Computed values

| Crystal | Space group | System | Functional | Remark | Result | experiment |
|---|---|---|---|---|---|---|
| Mg₁₀CdPb | P6̄2m | - | DFT-LDA | doubtful: it includes the strain energy of another functional's geometry | enthalpy of formation 0.0 eV/atom | - |
| CsRbHfF₆ | P3m1 | - | DFT (PBE) | - | CBM effective mass 0.53 m_e | - |
| corundum-type Ti2O3 | R-3c | (0001) surface, 4.7 Å film | r2SCAN meta-GGA | doubtful: it includes the strain energy of another functional's geometry | surface energy per unit area 1.3 J/m2 | - |
| δ-tungsten mononitride(112̄0) surface | P6̄m2 | film thickness 8.6 Å | r2SCAN meta-GGA | - | work function Φ 4.5 eV | WN (phase not stated): work function = 5 eV |
| MnBi₂Se₄ | P1̄ | point defect Sb_Bi (7-fold site), 1-in-8 replacement | r2SCAN meta-GGA | not the ground state | unit-cell parameter a 4.069 Å; lattice parameter b 6.969 Å; c 14.23 Å; avg. dopant–NN distance (7 neighbors) 3.140 Å; lattice volume change on a per-atom basis 0.130 % | - |
| rutile germanium dioxide(1 0 0) surface | - | film thickness 6.6 Å | r2SCAN meta-GGA | - | surface energy per unit area 1.2 J/m2 | - |
| ordered Sn₀.₅Si₀.₅O₂ | C222₁ | - | SevenNet-l3i5 (machine-learned potential) | - | bulk modulus B0 8 GPa | - |
| Al₂GaP₂As(0 1 0) surface | Imm2 | film thickness 11.7 Å | DFT (PBEsol) | - | surface energy per unit area 1.0 J/m2 | - |
| FeCo₂ | P6̄m2 | - | PET-OMat-S (machine-learned potential) | - | mean atomic volume 10 Å3/atom | - |
| Pd3PtAl3Ge | R3 | - | PW91 | - | density of states within about 0.4 eV of the Fermi energy 0.222 states/eV per atom | - |
| HfNbCN | P3m1 | point defect W_Nb, with 11.1% tungsten | r2SCAN meta-GGA | - | unit-cell parameter a 3.103 Å; c 5.443 Å; avg. dopant–NN distance (6 neighbors) 2.196 Å; lattice volume change on a per-atom basis -0.548 % | - |
| ordered Si₂.₅Ge₁.₅C | Cm | point defect Sn_Ge (site 2 of 3), 1-in-9 replacement | PET-MAD-S 1.6 (machine-learned potential) | - | energy of substitution 1.4 eV | - |
| hexagonal Sc₃In | P6₃/mmc | point defect Pb_In, with 16.7% lead | r2SCAN meta-GGA | doubtful | density of states within about 0.4 eV of the Fermi energy 1.339 states/eV per atom | - |
| InGa₂AsSb₂ | P3m1 | point defect As_In (q = 0), calculated in a cell of 24 atoms | DFT-LDA | - | density of states within about 0.4 eV of the Fermi energy 0.162 states/eV per atom | - |
| MgZnSSe(112̄0) surface | P3m1 | film thickness 4.0 Å | HSE06@PBE | - | VBM depth below vacuum 7.0 eV | - |
| ScGe₂SbS₅ | P3m1 | - | MS2 | - | calculated minimum direct band gap 0.898 eV | - |
| W₃Ge₂Si₄(1 1 0) surface | C2/m | film thickness 7.6 Å | DFT-LDA | - | work function Φ 4.5 eV | - |
| HfNb₂TiC₄(0 1 0) surface | C2/m | film thickness 7.9 Å | r2SCAN meta-GGA | doubtful: it includes the strain energy of another functional's geometry | surface energy per unit area 3.5 J/m2 | - |
| Sn5SeTe4 | R-3m | (11-20) surface, 6.6 Å film | DFT (PBEsol) | - | average nearest-neighbor distance 2.915 Å; film thickness (nucleus to nucleus) 4.374 Å; smallest interatomic separation 2.745 Å | - |
| CoCu2 | P-3m1 | (0001) surface, 6.3 Å film | DFT (PBEsol) | - | net spin moment 0.5 μ_B/atom | - |
| trigonal tellurium(0001) surface | - | film thickness 13.9 Å | DFT (PBE) | doubtful | average nearest-neighbor distance 2.820 Å; smallest interatomic separation 2.742 Å | - |
| ordered Si₀.₅Ge₀.₅(0 0 1) surface | Pmma | d_slab = 11.2 Å, hydrogen termination | DFT (PBEsol) | - | VBM depth below vacuum 4.8 eV | - |
| Hf₂ZrSe₆ | R3̄ | - | HSE06@PBE | - | calculated band gap 1.0 eV | - |
| Mo6InAs | Pm-3 | neutral H interstitial, 32-atom cell | optB88-vdW | - | density of states within about 0.4 eV of the Fermi energy 0.548 states/eV per atom | - |
| TiTa₂(0001) surface | P3̄m1 | film thickness 14.1 Å | vdW-DF2 | - | work function Φ 3.5 eV | - |
| barium iron tantalate | P4/mmm | point defect H_O (next to 2 Fe), with 8.33% hydrogen | DFT-LDA | - | density of states within about 0.4 eV of the Fermi energy 0.220 states/eV per atom; spin polarization ratio near the Fermi energy -77.99 % | - |
| Ca4Bi2O | I4/mmm | (100) surface, 11.7 Å film | DFT (PBEsol) | - | surface energy per unit area 0.9 J/m2 | - |
| zinc-blende Sn₀.₅Ge₀.₅ | - | - | DFT (PBE) | - | density of states within about 0.4 eV of the Fermi energy 0.075 states/eV per atom | - |
| ZrPtSi | Pnma | - | DFT (PBE) | - | unit-cell parameter a 6.650 Å; lattice parameter b 3.923 Å; c 7.614 Å; density 10.51 g/cc; average nearest-neighbor distance 2.588 Å; smallest interatomic separation 2.496 Å | a = 6.597, b = 3.902, c = 7.539 Å (quoted from experiment, on the paper's own axes) |
| tetragonal AgI | P4/nmm | sheet, 1 layer | PBE+D3(BJ) | - | electron affinity (EA) 3.6 eV | - |
| sodium tetraselenophosphate | P4̄2₁c | - | DFT (PBE) | - | calculated band gap 1.1 eV | - |
| Sc₄Pd₃PtSb₄ | P4̄3m | - | MACE-MPA-0 (machine-learned potential) | - | G_VRH 39.47 GPa; Young's modulus (Voigt–Reuss–Hill average) 104.6 GPa; ω_max(Γ) of the simulation cell 206.9 1/cm; mixing enthalpy with respect to F4̄3m ScPdSb and F4̄3m ScPtSb 0.802 meV/atom; νH 0.325; speed of sound (longitudinal, polycrystalline) 4.481 km/s | - |